DFT results

We ran HSE12+SOC on Pd₂AuZn (space group Cmmm) and found that its computed electronic band gap is 0.00 eV.
When bismuth niobate (space group Cmc2₁) (+1.5% [010] uniaxial strain) is calculated with HISS, the computed electronic band gap is 4.31 eV. Experiment gives unstrained BiNbO4 (Pnna) a band gap of 3.08 eV (powder, diffuse reflectance).
When AlSiTe3 (space group C2/m) (+1.5% biaxial strain in the (001) plane, other dimensions held) is calculated with HSE, the computed electronic band gap is 1.71 eV.
When ScPtAgIn (space group F-43m) is calculated with HSE, the computed electronic band gap is 0.00 eV.
We ran HSE on Cd₆Zn₂SSe₇ (space group P3m1) and found that its computed electronic band gap is 1.60 eV.
When TaMo₃ (space group Cmcm) is calculated with HSE, the computed electronic band gap is 0.00 eV.
We ran TPSSh on Cd₆Te₅Se (space group Cm) (biaxially strained by +0.75% in the (010) plane) and found that its computed electronic band gap is 1.21 eV.
We ran HSE06+D3(BJ) on 1T-palladium disulfide (in the PdSe₂ lattice) and found that its computed electronic band gap is 0.00 eV. As measured, unstrained PdS2 (Pbca) has a band gap of 0.7 eV.